DFT results

When the (100) surface plane of Be₃Ni in Pmma is calculated with RPBE, the RPBE adsorption energy of H is -0.55 eV.
We ran r2SCAN on Co₂Hf₂Na₅O₂₄TlV₆ in C2/c and found that its average volume per atom is 13 Å3/atom.
When Cs2S8O25 in P1 is calculated with r²SCAN+rVV10, the magnetic moment per atom is 0.0 μB/atom.
We ran r²SCAN0 on Ca₁₅CuO₁₆ in Immm and found that its computed band gap is 4.4 eV.
We ran r2SCAN on the (001) surface of Hf2N2Po in Immm and found that its IP is 4.8 eV.
When lanthanum copper oxyselenide in P4/nmm is calculated with r2SCAN, the average volume per atom is 18 Å3/atom. In experiments on LaCuOSe (P4/nmm), the volume is 18.19 Å³/atom (diffraction).
We ran r2SCAN on Ir₈KSr₃ in R32 and found that its G-modulus is 24 GPa and its Young's modulus E is 66 GPa.
We ran r2SCAN on RuP in Pnma and found that its G-modulus is 101 GPa and its Young's modulus E is 260 GPa.
We ran r2SCAN on S₄SeZr₃ in R3̄m and found that its average volume per atom is 22 Å3/atom.
We ran r²SCAN+U+rVV10 on Co₅Na₂O₁₀ in P2₁/m and found that its average volume per atom is 11 Å3/atom.
We ran r2SCAN on Hg₂Y in P6/mmm and found that its mass per unit volume is 11.38 g/cm^3, its formation energy with respect to competing phases is 8 meV per atom, its cohesive energy per atom is 2.18 eV per atom and its total DOS at the Fermi energy is 0.52 per eV per atom.
We ran r²SCAN+rVV10 on the (010) surface plane of AlN₄NaSi₂ in Pc and found that its depth of the valence band maximum below the vacuum level in semilocal DFT is 4.65 eV and its electron affinity (semilocal DFT) is 0.75 eV.